Simulation summary

LDA run on wurtzite gallium nitride (P63mc, no. 186) finished: shear modulus (Hill average) = 110.8 GPa, Young's modulus (Hill average) = 280.1 GPa, elastic constant C11 = 356.9 GPa, elastic constant C12 = 135.2 GPa, elastic constant C13 = 97.85 GPa; vs measured: shear modulus = 123 GPa (isotropic average of measured elastic constants), Young's modulus = 290 GPa, C11 = 390 GPa (single crystal, 300 K), C12 = 145 GPa (wurtzite, single crystal, bulk), C13 = 106 GPa (wurtzite)
CHGNet 0.3.0 (machine-learned potential) run on GeSi5N8 (Pm, no. 6), +0.8% uniaxial strain along [100] finished: volume = 11.0 Å³/atom